Task: estimate the HSE06 result for monoclinic ZnWO4 in P2/c, no. 13.
Answer: computed minimum direct band gap 4.56 eV and theoretical density 7.85 g/cm3
Measurements on it find a density of 7.87 g/cm³.

Q: What does r2SCAN+rVV10 give for tsumoite (BiTe)?
A: The mean atomic volume is 34.9 Å^3/atom.
Measurements on it find a volume of 33.89 Å³/atom (diffraction).

Q: What does DD-r2SCANH with spin-orbit coupling give for CaSn2Br6 in P-31m?
A: The lowest direct band-to-band transition energy minus band gap in DD-r2SCANH is 0.00 eV.

Task: estimate the PBEsol result for trigonal Ca2MgIn3 in P3m1, no. 156.
Answer: net magnetization 0.00 μB/atom

Task: estimate the r²SCAN result for cubic Hf4Nb3Pt in Im-3m, no. 229.
Answer: net magnetization 0.00 μB/atom

Q: What does r²SCAN give for rhombohedral NaHfF5 in R-3, no. 148?
A: The high-frequency dielectric constant is 2.25, the lowest zone-centre optical mode frequency is 91 cm-1 and the highest zone-centre phonon wavenumber with the longitudinal-optical (LO) correction is 616 cm-1.

Q: What does r2SCAN, for the best-conducting or the mean polarisation give for orthorhombic Mg3Pt3SnSb2 in Imm2, no. 44?
A: The lowest plasmon excitation energy (polarization-averaged or polarized along the best-conducting direction) is 2.40 eV.

Task: estimate the r2SCAN+rVV10, from the optical spectrum result for trigonal Ag2Te3S in P-3m1, no. 164.
Answer: Drude plasma energy ħω_p 2.44 eV

Q: What does r2SCAN+rVV10 give for orthorhombic SnOsSe in Pmn21, no. 31?
A: The computed minimum direct band gap is 0.98 eV.

Q: What does linear response in PBEsol give for tetragonal LiMg2Zr in P4/mmm, no. 123?
A: The λe-ph is 0.64.

Q: What does PBEsol give for BaCo2P2 in I4/mmm?
A: The mean atomic volume is 17.1 Å^3/atom.

Task: estimate the HSE06 result for orthorhombic TaOI2 in Pmma, no. 51.
Answer: computed minimum direct band gap 1.86 eV

Q: What does an independent-particle absorption spectrum (r2SCAN, shifted to HSE06's gap) give for orthorhombic BaCdO2 in Cmcm, no. 63?
A: The independent-particle electronic dielectric constant is 3.85, the long-wavelength birefringence in the independent-particle approximation is 0.132, the static refractive index in the independent-particle approximation is 1.96, the spread of the absorption onset energy E_onset between polarisations is 0.96 eV and the computed absorption onset relative to the band gap is 0.80 eV.

Q: What does r2SCAN+U give for rhombohedral La2ZnCoO6 in R-3, no. 148?
A: The largest site-resolved magnetic moment is 1.07 μ_B, the saturation magnetic polarisation Js is 0.00 T and the min(E_non-FM) − EFM is -3 meV per magnetic atom.

Q: What does PBEsol, quasi-harmonic to first order give for hexagonal CaPdTl in P-62m, no. 189?
A: The average linear thermal expansion coefficient at 300 K (PBEsol) is 17.5 10⁻⁶/K, the mean linear CTE (300–1000 K, PBEsol) is 18.0 10⁻⁶/K and the Grüneisen γ (PBEsol, 300 K) is 1.75.

Task: estimate the r²SCAN result for hexagonal La2Cu2Cl in P-6m2, no. 187.
Answer: net magnetization 0.00 μB/atom

Task: estimate the HSE06 result for tetragonal La3MgO4N in P4/mmm, no. 123.
Answer: computed electronic band gap 1.46 eV

Task: estimate the r2SCAN+rVV10, from the optical spectrum result for trigonal PbNb2CCl2 in P-3m1, no. 164.
Answer: Drude plasma energy ħω_p 5.21 eV

Q: What does r²SCAN give for orthorhombic MoIrGe in Pnma, no. 62?
A: The largest site-resolved magnetic moment is 0.96 μ_B, the saturation magnetic polarisation Js is 0.00 T, the magnitude of the spin polarization at the Fermi level is 0.0 % and the min(E_non-FM) − EFM is -10.7 meV per magnetic atom.

Q: What does r2SCAN+rVV10 give for trigonal HgCd2Br6 in P-31m, no. 162?
A: The theoretical density is 5.77 g/cm3, the formation energy with respect to competing phases is 8 meV/atom and the cohesive energy (E_coh) is 2.24 eV/atom.

Task: estimate the r²SCAN result for hexagonal KCo2In9 in P6/mmm, no. 191.
Answer: E_f -0.11 eV/atom

Q: What does PBEsol give for TlPb7S8 in Fm-3m?
A: The theoretical density is 7.79 g/cm3 and the density of states at the Fermi level is 0.23 per eV per atom.

Q: What does r²SCAN give for orthorhombic Th2Tc3Ga in Cmcm, no. 63?
A: The mean atomic volume is 19.5 Å^3/atom.

Task: estimate the LDA result for orthorhombic ZrCrB4 in Cmmm, no. 65.
Answer: TD-DFT reflectivity R at λ = 58.4 nm 31.4 %, TD-DFT reflectivity R at λ = 30.4 nm 2.96 %, TDDFT absorption depth at 58.4 nm 8.1 nm and TDDFT absorption depth at 30.4 nm 12.2 nm

Task: estimate the at 1064 nm, r2SCAN carried to HSE06's gap by Miller's rule result for SnIF in Ama2 (wavelength: 1064).
Answer: highest phase-matchable effective SHG coefficient at 1064 nm 3.21 pm/V, phase-matched figure of merit d_eff²/n³ at 1064 nm 1.14 pm²/V², powder SHG coefficient at 1064 nm 36.27 pm/V and largest second-harmonic d coefficient for all-parallel polarisations at a fundamental wavelength of 1064 nm 75.36 pm/V

Q: What does r2SCAN+rVV10 give for AlGeSe in R-3m?
A: The net magnetization is 0.00 μB/atom.

Q: What does r2SCAN+rVV10 give for orthorhombic CsAlBr4 in Pnma, no. 62?
A: The theoretical density is 3.64 g/cm3, the formation energy with respect to competing phases is 5 meV/atom and the cohesive energy (E_coh) is 3.37 eV/atom.

Q: What does PBEsol give for cubic TcRuAl2 in Fm-3m, no. 225?
A: The theoretical density is 7.78 g/cm3 and the density of states at the Fermi level is 0.96 per eV per atom.

Q: What does r2SCAN+rVV10 give for tetragonal WSCl4 in I4, no. 79?
A: The E_f is -1.00 eV/atom.

Task: estimate the r2SCAN+rVV10 result for tetragonal RbInTe2 in I4/mcm, no. 140.
Answer: theoretical density 5.24 g/cm3, formation energy with respect to competing phases -83 meV/atom and cohesive energy (E_coh) 3.00 eV/atom

Q: What does PBEsol, harmonic give for trigonal ZnNiF6 in P312, no. 149?
A: The softest optical mode frequency at q = 0 in GGA-PBEsol (negative if unstable) is 127 cm-1, the highest Γ-point phonon frequency without LO-TO splitting (PBEsol) is 601 cm-1, the lowest cell-doubling zone-boundary phonon frequency from PBEsol (imaginary frequencies given as negative) is 69 cm-1, the most negative imaginary-mode wavenumber calculated with the PBEsol functional (0 if none) is 0 cm-1, the ω_max (PBEsol phonons) is 654 cm-1 and the PBEsol mean phonon frequency ⟨ω⟩ is 313 cm-1.

Q: What does r²SCAN give for PdBeSi3 in P-4m2?
A: The theoretical density is 4.02 g/cm3, the formation energy with respect to competing phases is 389 meV/atom, the cohesive energy (E_coh) is 4.23 eV/atom and the density of states at the Fermi level is 0.37 per eV per atom.